{"compound": "barium zirconium tin oxide Ba₂ZrSnO₆", "space_group": "P4/mmm", "system": "external pressure of 12 GPa", "method": "PBE", "calculated band gap [eV]": 3.70, "lab value": "BaZr0.5Sn0.5O3 (alloy, Pm-3m) at ambient pressure: band gap 4.2 eV (UV-vis diffuse reflectance at room temperature)"}
{"compound": "tetragonal PbTiO3", "space_group": "P4mm", "system": "+2% biaxial strain in the (110) plane, other dimensions held", "method": "PBE0", "calculated band gap [eV]": 4.05}
{"compound": "BGaP₂", "space_group": "P3m1", "system": "(0001)-plane biaxial strain: +0.8%", "method": "GLLB-SC", "calculated band gap [eV]": 0.85}
{"compound": "1T-HfS2", "space_group": "P-3m1", "method": "GW (G₀W₀@PBE)", "calculated band gap [eV]": 1.71, "lab value": "band gap 1.9 eV"}
{"compound": "gallium aluminum oxide GaAlO₃", "space_group": "R32", "system": "(0001)-plane biaxial strain: +1%", "method": "LDA", "calculated band gap [eV]": 3.93, "lab value": "GaAlO3 (alloy, R-3c): band gap 6.45 eV (film, XPS energy-loss onset)"}
{"compound": "PbSSeSn", "space_group": "R3m", "system": "(0001)-plane biaxial strain: +2%", "method": "rSCAN", "calculated band gap [eV]": 0.00}
{"compound": "hafnium molybdenum oxide HfMoO₅", "space_group": "Pmn2₁", "method": "PBEsol", "calculated band gap [eV]": 0.72}
{"compound": "BaO₈P₂Zr", "space_group": "P-3m1", "method": "HSE06@PBE", "calculated band gap [eV]": 6.06}
{"compound": "2H-gallium(II) sulfide", "system": "(0001)-plane biaxial strain: -2.25%", "method": "HSE06@PBE", "calculated band gap [eV]": 2.44, "lab value": "unstrained GaS (P63/mmc): band gap 2.55 eV (derivative of transmittance and reflectance spectra)"}
{"compound": "cesium silver indium chloride", "space_group": "Fm-3m", "system": "cell parameters taken from Cs₂AgInBr₆", "method": "HSE06", "calculated band gap [eV]": 2.78}
{"compound": "MnOSZn", "space_group": "P3m1", "system": "-2.25% uniaxial strain parallel to [0001]", "method": "PBE", "remark": "doubtful", "calculated band gap [eV]": 0.18}
{"compound": "hafnium titanate", "space_group": "Pmmn", "method": "PBEsol", "calculated band gap [eV]": 2.25, "lab value": "HfTiO4 (orthorhombic, Pbcn): optical gap 3.42 eV (film, annealed, indirect allowed transition, XPS Hf:Ti 0.38:0.62, optical absorption)"}
{"compound": "Ga₃InSe₃Te", "space_group": "P3m1", "system": "(0001)-plane biaxial strain: +1.5%", "method": "PBE0", "calculated band gap [eV]": 1.49}
{"compound": "tantalum pentoxide", "space_group": "Pmmn", "system": "external pressure of 12 GPa", "method": "GLLB-SC", "calculated band gap [eV]": 4.55, "lab value": "Ta2O5 (phase not stated) at ambient pressure: band gap 4.2 eV (300 K)"}
{"compound": "W-Co-Al compound WCoAl₁₀", "space_group": "R-3", "method": "LAK", "calculated band gap [eV]": 0.00}
{"compound": "Ta4C3N", "space_group": "Fmm2", "system": "+3.38% shear strain between [100] and [010]", "method": "WC", "calculated band gap [eV]": 0.00}
{"compound": "Ru-Co-Ni-Al compound Ru₂CoNiAl₄", "space_group": "R-3m", "system": "+3.6% uniaxial strain parallel to [0001]", "method": "PBE", "calculated band gap [eV]": 0.00}
{"compound": "titanium niobium nitride Ti₄NbN₅", "space_group": "C2/m", "method": "LAK", "calculated band gap [eV]": 0.00}
{"compound": "LaNbO₆RbTi", "space_group": "F-43m", "system": "cell parameters taken from KLaTiNbO₆", "method": "r2SCAN", "calculated band gap [eV]": 0.00}
{"compound": "Co-Al-Fe compound Co₄Al₃Fe", "space_group": "Im-3m", "method": "PW91", "calculated band gap [eV]": 0.00}
{"compound": "β′-AgZn", "space_group": "Pm-3m", "system": "+2% uniaxial strain along [111], other dimensions held", "method": "LDA", "calculated band gap [eV]": 0.00, "lab value": "unstrained AgZn (phase not stated): band gap 0 eV (metallic, no gap)"}
{"compound": "lithium bismuth vanadium oxide LiBiV₂O₇", "space_group": "C2", "system": "+1.6% uniaxial strain parallel to [001]", "method": "AM05", "calculated band gap [eV]": 2.34}
{"compound": "CN₅Zr₆", "space_group": "C2/m", "method": "LDA", "calculated band gap [eV]": 0.00}
{"compound": "pyrochlore cadmium pyrotantalate", "system": "+3% uniaxial strain parallel to [110]", "method": "PBE", "calculated band gap [eV]": 2.02, "lab value": "unstrained Cd2Ta2O7 (Fd-3m): band gap 3.35 eV"}
{"compound": "copper indium tin antimonide Cu₂In₂SnSb", "space_group": "P-4m2", "system": "(001)-plane biaxial strain: +3%", "method": "PBE", "calculated band gap [eV]": 0.00}
{"compound": "AsI₂Sr₂Tl", "space_group": "P-6m2", "system": "(0001)-plane biaxial strain: +1.5%", "method": "GW (G₀W₀@PBEsol)", "calculated band gap [eV]": 1.01}
{"compound": "BaBPF10", "space_group": "P-62m", "system": "+1.5% biaxial strain in the (0001) plane", "method": "PBE0@PBE", "calculated band gap [eV]": 10.39}
{"compound": "lithium tantalum niobium oxide Li₂TaNbO₆", "space_group": "R3", "method": "HSE06", "calculated band gap [eV]": 4.97}
{"compound": "aluminum indium oxide Al₃InO₆", "space_group": "Pc", "method": "PBE0@PBE", "calculated band gap [eV]": 5.98}
{"compound": "gallium telluride", "system": "2D sheet, biaxial strain ε∥ = +1%", "method": "HSE06@PBE", "calculated band gap [eV]": 2.05}
{"compound": "cesium lithium germanide CsLiGe₂", "space_group": "Imm2", "method": "PBEsol", "calculated band gap [eV]": 0.15}
{"compound": "O₆Si₂Zr", "space_group": "C2", "method": "PBE", "calculated band gap [eV]": 5.16}